Formula	Space group	Case	lab value	Functional	Remark	Work function [eV]
Cu2As	P4/nmm, #129	(100) surface, 5.6 Å slab	-	r2SCAN meta-GGA	-	4.96
NiAl	-	(110) surface slab, thickness ≈ 12 Å	-	AM05	-	4.78
AuCu4	R-3m	(10-11) surface, 6.9 Å film	-	DFT-LDA	-	5.01
SrMgScCd	P4mm, #99	(110) surface, 10.4 Å slab	-	DFT-LDA	-	3.39
NbV2Si6	C222, #21	(001) surface, 6.4 Å slab	-	DFT (PBE)	-	4.20
ScNbPTe2	R3m	sheet, 3 layers	-	PBE+D3(BJ)	doubtful	4.57
NiSi	Pmmn, #59	(010) surface, 11.4 Å slab	NiSi (Pnma): work function 4.82 eV	DFT (PBEsol)	-	4.97
Ge	P63/mmc, #194	(0001) surface, 12.0 Å slab	Ge (Fd-3m): work function 4.6 eV (photoelectric)	DFT (PBEsol)	-	4.12
1T-TiSe2	P-3m1	sheet, 1 layer	-	DFT-LDA	-	5.45
Mg3Au	-	(0001) film, about 8 Å thick, with Sc for the outermost Mg	-	r2SCAN meta-GGA	-	2.37
fcc Au	-	(111) surface, 11.8 Å slab	work function 5.503 eV (fcc, (111) face, 30 K, laser ARPES)	DFT (PBE)	-	5.20
rock salt CdO	-	(001) surface, 9.4 Å slab	-	DFT (PBE)	doubtful	4.89
BiSbS3	-	neutral Sb-on-S antisite (next to 1 Bi and 2 Sb) in a sheet, 20-atom cell	-	DFT (PBE)	doubtful	5.93
ZrSSe	-	antimony-on-sulfur substitution (SbS) in a sheet, 1 out of 12	-	SCAN	doubtful	5.95
ε-Cu3Sn	Pmmn, #59	(100) surface, 6.4 Å slab	-	PBE+D3(BJ)	-	4.61
L12 TiPt3	Pm-3m	(111) surface, 9.0 Å film	work function 5.02 eV (single crystal, (111) face, ultraviolet photoelectron spectroscopy)	DFT (PBEsol)	-	5.35